Calculated properties

When ordered In0.25Ga0.75Sb (R3m) is calculated with r2SCAN meta-GGA, the volume is 30.4 Å³ per atom. When BaCaTi2O6 (Amm2) is calculated with DFT (PBEsol), the volume is 12.1 Å³ per atom. When Ba2SrZr3O9 (P4/mmm) is calculated with DFT (PBE), the volume is 14.9 Å³ per atom. We ran DFT (PBE) on LiAg2Sb (Fm-3m) and found that its volume is 19.4 Å³ per atom. When zinc-blende CdO is calculated with r2SCAN meta-GGA, the volume is 16.5 Å³ per atom. In experiments on CdO (Fm-3m), the volume is 12.94 Å³/atom (diffraction). When Cu3Co2Ni (P-3m1) is calculated with EAM (force field), the volume is 11.8 Å³ per atom. When I-AuBr (I41/amd) is calculated with MACE-MPA-0+D3(BJ) (machine-learned potential), the volume is 28.6 Å³ per atom. When it is measured, the volume is 27.85 Å³/atom (diffraction). When CsAuTe (Pmma) ((001) plane strained biaxially by -1.2%) is calculated with DFT (PBEsol), the volume is 38.1 Å³ per atom. In the lab, unstrained CsAuTe (Pmma) shows a volume of 39.55 Å³/atom (diffraction). When rock-salt ZnTe (Fm-3m) is calculated with WC, the volume is 23.4 Å³ per atom. As measured, ZnTe (F-43m) has a volume of 28.22 Å³/atom (diffraction). We ran PBE+D3(BJ) on SbBN2 (R3) and found that its volume is 15.4 Å³ per atom. We ran LAK on LaYAl2O6 (R32) ((0001) plane strained biaxially by -0.5%) and found that its volume is 10.7 Å³ per atom. When Ti3Co2Ni2Si5 (Pmm2) is calculated with DFT (PBE), the volume is 14.2 Å³ per atom. We ran r2SCAN meta-GGA on delafossite-type CuTaN2 and found that its volume is 12.4 Å³ per atom. Experimentally, it has a volume of 12.38 Å³/atom (293 K, diffraction). When LaLuY2O6 (Pm) is calculated with SevenNet-0+D3(BJ) (machine-learned potential), the volume is 14.0 Å³ per atom. We ran MACE-MPA-0 (machine-learned potential) on MgGeNP (P3m1) and found that its volume is 16.7 Å³ per atom. We ran DFT (PBEsol) on layered perovskite Sr2MoO4 (under uniaxial strain of +1.2% in the [110] direction) and found that its volume is 13.8 Å³ per atom.